First-principles data

alpha-quartz SiO₂ in P3₂21, under biaxial strain of +2% in the (0001) plane
functional: SCAN+rVV10
V/N: 12.7 Å³/atom
experiment: unstrained SiO2 (P3221): volume 12.55 Å³/atom (diffraction)

tetragonal CaPdRhP₂ in I4̄m2
functional: r2SCAN+SOC
V/N: 16.0 Å³/atom

orthorhombic Pd₆In₃Hf₂Ga in Cmmm
functional: SevenNet-0 (machine-learned potential)
V/N: 17.8 Å³/atom

monoclinic Ca₂ZnHgAs₂ in Cm
functional: DFT (r2SCAN)
V/N: 24.2 Å³/atom

cubic TiNiSi in F4̄3m
functional: rSCAN
V/N: 14.2 Å³/atom
experiment: TiNiSi (Pnma): volume 13.19 Å³/atom (diffraction)

monoclinic ZnSeF in C2, under biaxial strain of +0.8% in the (001) plane
functional: DFT (r2SCAN)
V/N: 21.3 Å³/atom

Mg2CdZnSe2S2 in Amm2
functional: DFT (r2SCAN)
V/N: 24.2 Å³/atom

trigonal In₃TeSeS in P3m1
functional: DFT-PBEsol
V/N: 25.1 Å³/atom

FrCs2TaO4 in I-42m
functional: HISS
V/N: 26.3 Å³/atom

orthorhombic Rb₂PdO₂ in Cmc2₁
functional: DFT-PBEsol
V/N: 18.0 Å³/atom

cubic NbCoPb in F4̄3m
functional: DFT-PBEsol
V/N: 17.8 Å³/atom

LiBa2CuO4 in P4/mmm
functional: DFT-PBEsol
V/N: 14.8 Å³/atom

trigonal AuAgCl₆ in P312
functional: r2SCAN-L
V/N: 23.5 Å³/atom

monoclinic SrOBr in C2/m
functional: HSE06+D3
V/N: 25.2 Å³/atom

tetragonal BaAu₂Si₂ in I4/mmm
functional: vdW-DF2
V/N: 24.3 Å³/atom

Fe2NiZnN in P4/mmm
functional: PET-OMat-S (machine-learned potential)
V/N: 10.9 Å³/atom

tetragonal YPtZnAl₂ in I4mm
functional: r2SCAN+SOC
V/N: 18.4 Å³/atom

tetragonal CaHf₂Pt₂ in I4/mmm
functional: rVV10
V/N: 23.5 Å³/atom

gahnite (ZnAl₂O₄), -1.5% uniaxial deformation along [110]
functional: PET-OMAD-S (machine-learned potential)
V/N: 9.4 Å³/atom
experiment: unstrained ZnAl2O4 (Fd-3m): volume 9.44 Å³/atom (diffraction)

trigonal SrBaCu₂As₂ in P3̄m1
functional: DFT (LDA)
V/N: 22.1 Å³/atom

cubic SrYIr₄ in F4̄3m
functional: r2SCAN+SOC
V/N: 18.5 Å³/atom

tetragonal LuPO₄ in P4/nbm
functional: DFT-PBEsol
V/N: 10.3 Å³/atom
experiment: LuPO4 (I41/amd): volume 11.40 Å³/atom (diffraction)

tetragonal Cu₂ZnCl₄ in I4̄2m
functional: SCAN+rVV10
V/N: 20.8 Å³/atom

orthorhombic Au₂TiSe₃ in Imm2
functional: MACE-MPA-0 (machine-learned potential)
V/N: 25.8 Å³/atom